Crystal; Space group; System; Method; Calculated band gap [eV]; expt.
WSnS₃Se; P3m1; -; rVV10; 0.00; -
IrTi₅Hf₂Si₈; Pm; +3.6% biaxial strain parallel to (010); r2SCAN; 0.00; -
SnRe₂TaSe₃S₅; P3m1; -; PBE+D3(BJ); 0.00; -
Ruddlesden-Popper TiSr₂O₄; I4/mmm; -; GW (G₀W₀@PBEsol); 3.97; band gap 3.52 eV (powder, 295 K, diffuse reflectance)
Ge2Ga2O5; P-3m1; -; r2SCAN+rVV10; 0.63; -
ordered AgCl₀.₅I₀.₅; P3m1; -; LDA (VWN); 0.66; -
rock-salt TlI; -; -; GW (G₀W₀@PBE); 3.32; TlI (Cmcm): band gap 2.8 eV
PtNiAsI; P3m1; at 2 GPa; PBE; 0.00; -
BiNaTeSe; P3m1; P3m1 ordering, 50% unlike pairs; PBE; 0.69; -
ordered Cd₀.₂₅Zn₀.₇₅O; Pm; +2% [010] uniaxial strain; HSE06@PBE; 1.98; Cd0.25Zn0.75O (alloy, P63mc): band gap 2.46 eV (film, near-band-edge luminescence)
1T'-TaTe2; C2/m; -2% uniaxial strain along [100]; PBE+D3(BJ); 0.00; unstrained TaTe2 (C2/m): band gap 0 eV (metallic, no gap)
AlIn3N4; P-43m; -; GW (G₀W₀@PBE); 0.94; -